Simulation summary

Q: What does HSE06 hybrid DFT give for NbTiLa2Ge2 (space group P-4m2) (+2% isotropic strain within the (001) plane)?
A: The lowest ω_opt(Γ) (< 0 if imaginary) is 80.50 cm^-1.

Q: What does r2SCAN meta-GGA give for ordered AlP0.75As0.25 (space group Amm2) (-1.5% isotropic strain within the (010) plane)?
A: The length of lattice vector a is 3.848 Å, the lattice parameter b is 7.885 Å, the c-axis length is 10.87 Å, the ρ is 2.776 g/cc, the average nearest-neighbor distance ⟨d_NN⟩ is 2.363 Å and the d_min(Al–first shell) is 2.354 Å.

Task: estimate the DFT-LDA result for wurtzite CdSe (space group P63mc).
Answer: volume per atom 27.8 A^3/atom
When CdSe (P63mc) is measured, the volume is 28.05 Å³/atom (diffraction).

Q: What does HSE06 hybrid DFT give for Cd2SePo (space group I-42d)?
A: The ρ is 6.371 g/cc, the average nearest-neighbor distance ⟨d_NN⟩ is 2.736 Å, the length of lattice vector a is 6.455 Å, the c-axis length is 12.83 Å and the average distance d_avg from Se to the 4 nearest atoms is 2.678 Å.

Task: estimate the MACE-MPA-0 (machine-learned potential) result for CoNi5 (space group P4/mmm) (+1.6% uniaxial strain along [110]).
Answer: lowest ω_opt(Γ) (< 0 if imaginary) 107.8 cm^-1

Q: What does r2SCAN meta-GGA give for Ru2GaV (space group P4/mmm)?
A: The ρ is 10.04 g/cc, the average nearest-neighbor distance ⟨d_NN⟩ is 2.589 Å, the length of lattice vector a is 4.195 Å, the c-axis length is 3.034 Å and the ⟨d_NN⟩ (Ga site, 8-fold coordination) is 2.589 Å.

Q: What does PET-OMat-S (machine-learned potential) give for AgPtTi (space group I4mm)?
A: The elastic stiffness constant C44 is 72.14 GPa and the polycrystalline Poisson's ratio ν (Hill average) is 0.328.

Q: What does DFT (PBEsol) give for Ta2ZrTiN4 (space group Cmmm) (remark: doubtful: the k-mesh, or the interpolation on it, may be too coarse)?
A: The N(E) within ~0.2 eV of E_F is 0.377 states/eV per atom.

Task: estimate the r2SCAN meta-GGA result for Sr2AsI (space group R-3m) (+3% uniaxial strain parallel to [1-100]).
Answer: volume per atom 36.7 A^3/atom

Q: What does optB88-vdW give for 1T-PtS2 (space group P-3m1) (+3% biaxial strain in the (10-10) plane) (remark: without LO-TO splitting)?
A: The ω_max(Γ) is 323 cm^-1.
In experiments on PtS2 (P-3m1), the highest zone-centre phonon is 343 cm⁻¹ (film, Raman).

Task: estimate the HSE06 hybrid DFT result for Pb3MgS2Se2 (space group R-3m) (on the lattice of Pb3CdS2Se2).
Answer: calculated direct band gap 1.095 eV

Task: estimate the MS0 result for Cd2BaC3N6 (space group C2/m).
Answer: volume per atom 15.3 A^3/atom

Q: What does DFT (PBEsol) give for SnGe4C (space group P3m1)?
A: The N(E) within ~0.2 eV of E_F is 0.210 states/eV per atom, the isotropic shear modulus μ (Hill approximation) is 35.08 GPa, the polycrystalline Young's modulus (Hill) is 90.07 GPa, the elastic stiffness constant C11 is 109.6 GPa, the elastic stiffness constant C12 is 48.72 GPa and the elastic stiffness constant C13 is 38.92 GPa.

Q: What does OFR2 give for BaSr2MgO (space group P4/mmm)?
A: The volume per atom is 30.7 A^3/atom.

Q: What does HSE06 hybrid DFT give for Zn3BeSTe3 (space group R3m)?
A: The calculated direct band gap is 1.622 eV.

Q: What does HSE06 hybrid DFT give for CdAl2SeTe3 (space group P1) (+3% uniaxial strain along [010])?
A: The calculated direct band gap is 2.402 eV.

Task: estimate the PET-OMAD-S (machine-learned potential) result for MgRh5 (space group Cmmm).
Answer: volume per atom 13.8 A^3/atom

Q: What does PET-OMAD-S (machine-learned potential) give for In2B2AsSb3 (space group Pmm2)?
A: The volume per atom is 23.8 A^3/atom.

Task: estimate the DFT (PBEsol) result for RuLu2LiO6 (space group P2_1/c) (lattice fixed to that of LiLa2RuO6).
Answer: maximum spin magnetic moment on a single atom 1.955 μ_B

Task: estimate the DFT-LDA result for LiCuS (space group P-6m2).
Answer: isotropic shear modulus μ (Hill approximation) 11.27 GPa, polycrystalline Young's modulus (Hill) 32.02 GPa, elastic stiffness constant C11 164.2 GPa, elastic stiffness constant C12 136.8 GPa, elastic stiffness constant C13 9.05 GPa and elastic stiffness constant C33 74.88 GPa

Task: estimate the r²SCAN+D3(BJ) result for GaIn2AsSb2 (space group Imm2) (remark: doubtful: it includes the strain energy of another functional's geometry).
Answer: formation energy from the elements -0.23 eV per atom

Task: estimate the DFT (PBEsol) result for ordered GaSe0.5S0.5 (space group R3m).
Answer: formation energy from the elements -0.37 eV per atom

Q: What does DFT (PBEsol) give for ordered Hf0.5Zr0.5N (space group P6_3/mmc)?
A: The elastic stiffness constant C33 is 502.9 GPa, the elastic stiffness constant C44 is 190.2 GPa, the polycrystalline Poisson's ratio ν (Hill average) is 0.217, the polycrystalline longitudinal sound velocity is 7.006 km s⁻¹, the transverse acoustic velocity v_T in polycrystalline form is 4.212 km s⁻¹ and the Θ_D (elastic) is 612.3 K.

Task: estimate the HSE06 hybrid DFT result for PdV5 (space group Cmmm).
Answer: formation energy from the elements -0.14 eV per atom